Simulation summary

* Au2CaGeS2Se2 in C2, No. 5, (100)-plane biaxial strain: +2.4%: HSE06+D3 calculated min. direct gap 2.017 eV, harmonic mean of the directional hole effective masses 0.579 m_e, E_strain 4.354 meV/atom, mean in-plane stress σ_∥ (positive = tensile) 1.197 GPa
* Li2RbCsTe2 in P4mm, No. 99: HSE06 calculated min. direct gap 3.071 eV
* rutile MgF2 in P42/mnm, No. 136, (110)-plane biaxial strain: +1%: PBEsol calculated min. direct gap 6.776 eV [observed: unstrained MgF2 (P42/mnm): optical gap 11.8 eV (single crystal)]
* SiO2 in Cc, No. 9: r2SCAN calculated min. direct gap 6.337 eV [observed: SiO2 (P42/mnm): optical gap 8.75 eV (single crystal, 290 K, optical absorption threshold)]
* Rb2GeBr4 in I4/mmm, No. 139, lattice parameters set to Cs2GeBr4 values: LDA calculated min. direct gap 1.161 eV
* C30H12O4 in P-1, at 4 GPa: HSE06+D3 calculated min. direct gap 1.897 eV, harmonic mean of the directional hole effective masses 1.189 m_e [observed: C30H12O4 (P-1): optical gap 2.2 eV (film, UV-vis absorption onset)]
* C in C2/m, No. 12, +0.5% uniaxial deformation along [100]: mBJ calculated min. direct gap 5.527 eV [observed: unstrained C (diamond): smallest direct gap 7.3 eV (E0' transition)]
* Cu2Mg2Ca3As4 in P-3m1, No. 164: vdW-DF-C09 calculated min. direct gap 0.817 eV